Computed values

ordered Cd₀.₂₅Zn₀.₇₅S [#156] / PBEsol0 / calculated minimum direct band gap 3.188 eV; vs expt.: Cd0.25Zn0.75S (alloy, P63mc): band gap 3.2 eV (film, optical absorption)